Computed values

Hf4S [P2/c], (001) surface, 11.4 Å film by r²SCAN+rVV10 -> E_vac − EF 3.3 eV
RaI4(100) slab [P-1], 11.6 Å thin film by r2SCAN (remark: doubtful: it includes the strain energy of another functional's geometry) -> surface energy per unit area 0.1 J/m2
VSe2 (vanadium diselenide) [P-6m2], S atom occupying a Se lattice site (site 1 of 4), 1/24 substitution by rVV10 -> D(E) averaged from about 0.4 eV below to about 0.4 eV above EF 0.444 states/eV per atom, DOS spin polarization near EF -37.09 %, total spin moment per cell 11.07 Bohr magnetons, highest spin magnetic moment among all atomic sites 0.919 Bohr magnetons
V2MoPd [P4/mmm] by LDA -> D(E) averaged from about 0.2 eV below to about 0.2 eV above EF 1.179 states/eV per atom, average vF 2.780 10⁵ m/s
Li3LaBi2 [C2/m] by HSE06 -> calculated band gap 0.3 eV
ordered CdS0.25Se0.75(010) slab [C2/m], 7.9 Å thin film by HSE12s (remark: doubtful: this k-mesh is coarse for a metal) -> electron affinity (EA) 4.6 eV
ordered Ga0.4Al0.6P(11-20) slab [R3m], 3.9 Å thin film by PET-OMAD-S (machine-learned potential) -> surface energy per unit area 0.8 J/m2
Mg3N2 (magnesium nitride) [P6_3/mmc], (10-10)-oriented surface, 9.0 Å thin film by r2SCAN -> VBM depth below vacuum 3.4 eV
Hf5ZrC6 [P-3m1], neutral Hf vacancy (site 1 of 3), calculated in a cell of 36 atoms by r2SCAN -> D(E) averaged from about 0.4 eV below to about 0.4 eV above EF 0.274 states/eV per atom
MoNi7 [P-6m2], neutral Ni vacancy (site 3 of 3), calculated in a cell of 24 atoms by PBEsol -> D(E) averaged from about 0.4 eV below to about 0.4 eV above EF 1.455 states/eV per atom
RaMnSbF [P4/nmm], (100) surface, 6.7 Å film by PBEsol (remark: not the ground state) -> D(E) averaged from about 0.2 eV below to about 0.2 eV above EF 0.496 states/eV per atom, DOS spin polarization near EF 42.23 %, highest spin magnetic moment among all atomic sites 3.075 Bohr magnetons
EuCrO4 [I41/amd], (110) surface, 7.7 Å film by HISS -> VBM depth below vacuum 7.1 eV
Li2SnF6 (lithium hexafluorostannate) [P4_2/mnm], neutral H interstitial, 36-atom supercell, elemental reference states by r2SCAN -> formation energy 2.2 eV
orthorhombic Pd2Sn, Ti atom occupying a Sn lattice site, 1/8 substitution by rev-vdW-DF2 (remark: doubtful: it includes the strain energy of another functional's geometry) -> substitutional energy -0.8 eV
MoN [P63/mmc], H substituting for N, 1 in 16 by PBEsol -> D(E) averaged from about 0.4 eV below to about 0.4 eV above EF 0.393 states/eV per atom
TiVO4(010) slab [Imm2], 3.8 Å thin film by HSEsol (remark: doubtful) -> net spin moment 0.2 Bohr magnetons per atom
Ba2Ag2Sn [C2/c], (010) surface, 9.4 Å film by PBEsol -> E_vac − EF 2.8 eV
TaW4Mo [P2_1/m], Zr atom occupying a Ta lattice site, 1/4 substitution by MACE-MPA-0 (machine-learned potential) -> substitutional energy 0.6 eV
Pt3TeSe5 [R3], 2D form, 1-layer slab by rVV10 -> formation energy -0.2 eV per atom
RbCu2VS4 [Ama2], P atom occupying a S lattice site (next to 2 Cu and 1 V), 1/16 substitution by LDA -> calculated largest spacing between adjacent energy levels near the Fermi level 0.851 eV, calculated occupied-unoccupied gap 0.000 eV [observed: undoped RbCu2VS4 (Ama2): band gap = 1.45 eV (optical measurement)]
B11 TiAu [P4/nmm], Rh atom occupying an Au lattice site, 1/16 substitution by HISS -> D(E) averaged from about 0.4 eV below to about 0.4 eV above EF 0.391 states/eV per atom
Cs2TlAs(010) slab [P2_1/m], 9.9 Å thin film by r2SCAN -> VBM depth below vacuum 2.3 eV
Cd2ZnS3(100) slab [Pmn2_1], 8.0 Å thin film by HSE06 -> electron affinity (EA) 3.8 eV
CuAg3Br2Cl6 [Cm] by r²SCAN+D3(BJ) -> formation energy -0.5 eV per atom